Computed values

fergusonite yttrium tantalate [C2/c], +1% uniaxial strain along [100]; PBE0; calculated Eg 6.6 eV [lab value: unstrained YTaO4 (C2/c): band gap = 5.0 eV (transmittance)]
CdZn4Se5 [R3m]; revM11 (remark: doubtful: the k-mesh, or the interpolation on it, may be too coarse); calculated Eg 7.6 eV [lab value: Cd0.2Zn0.8Se (alloy, zincblende, F-43m): band gap = 2.37 eV (film, 300 K, spectroscopic ellipsometry)]
CdNiC2O6 [R-3], +1% biaxial strain in the (0001) plane; sX-LDA; calculated Eg 5.3 eV
Pb3Sn2S4Se [R3m], -0.8% biaxial strain in the (0001) plane; HISS; calculated Eg 0.3 eV
LiInO2 [I-42d]; HSE06; calculated Eg 3.1 eV [lab value: LiInO2 (tetragonal, I41/amd): band gap = 4.0 eV (powder, UV-vis diffuse reflectance)]
K2NiF4-type barium orthostannate; HSE06; calculated Eg 4.3 eV
tetragonal WNb6Pd [I4/mmm]; PBEsol; calculated Eg 0.0 eV
tetragonal Pd8B3C [P422]; HISS; calculated Eg 0.0 eV
orthorhombic ordered Ga0.2Al0.8N [Immm], at 6 GPa; GW (G₀W₀@r2SCAN); calculated Eg 5.1 eV
Hf3NbC4 [Pm-3m], on the lattice of Hf3ZrC4; HSE06; calculated Eg 0.0 eV
trigonal Ni2Ga2Al [P-3m1]; HSE12; calculated Eg 0.0 eV
rhombohedral ordered Rb0.8K0.2H [R-3m]; HSE06; calculated Eg 4.0 eV
CuGePS [R3m], +3.38% shear strain between [1-100] and [11-20]; HSE06 (remark: doubtful); calculated Eg 0.4 eV
orthorhombic FeCuB2 [Imm2]; r²SCAN; calculated Eg 0.0 eV
Ba3Sn2O7 [Cmmm], -1% biaxial strain in the (001) plane; HSE06; calculated Eg 3.5 eV
monoclinic Ta4CN3 [P2/m]; HSE06; calculated Eg 0.0 eV
rhombohedral NaAlTe2 [R-3m]; CAM-B3LYP; calculated Eg 3.5 eV
orthorhombic MoSi [Cmcm]; HSE06; calculated Eg 0.0 eV
tetragonal AgCuHgGeSe4 [I-4], +1% biaxial strain in the (100) plane; HISS; calculated Eg 0.9 eV
cubic NbRh2Cu [Fm-3m]; HSE06; calculated Eg 0.0 eV
tetragonal RhCu2Al4 [I4/mmm]; MS1; calculated Eg 0.0 eV
Al2S3 [Pbcn], on the lattice of Ga2S3; r²SCAN; calculated Eg 3.2 eV [lab value: unstrained Al2S3 (α, P61): band gap = 4.1 eV (300 K)]
rhombohedral zinc silicon arsenide [R3m], at 4.5 GPa; r²SCAN; calculated Eg 0.0 eV [lab value: ZnSiAs2 (chalcopyrite, I-42d) at ambient pressure: band gap = 1.7 eV (298 K)]
ferroelectric lithium tantalate [R3c], +4.5% biaxial strain in the (0001) plane; AK13; calculated Eg 4.1 eV [lab value: unstrained LiTaO3 (R3c): band gap = 4.8 eV]
rhombohedral MgCd2Zn4O7 [R3m]; PBEsol; calculated Eg 0.2 eV
tetragonal K2TlTaSe4 [I-42m], -3.6% biaxial strain in the (001) plane, other dimensions held; PBEsol; calculated Eg 1.9 eV
tetragonal Co2FeGa [P4/mmm]; HSE06; calculated Eg 0.0 eV [lab value: Co2FeGa (Fm-3m): band gap = 0 eV (metallic, no gap)]
monoclinic Mg2Ge2PBi2As [C2]; sX-LDA (remark: doubtful: the gap is so narrow that the bands may be crossed or inverted); calculated Eg 0.1 eV
MgMoN2 [P63/mmc]; HSE06; calculated Eg 1.3 eV
monoclinic Mg2CuI6 [C2/m]; HSE06; calculated Eg 0.0 eV
tetragonal Y2LuGaO [P4/mmm], at 15 GPa; r²SCAN; calculated Eg 0.0 eV
orthorhombic TaVPt6 [Cmmm], +1.6% biaxial strain in the (001) plane; vdW-DF; calculated Eg 0.0 eV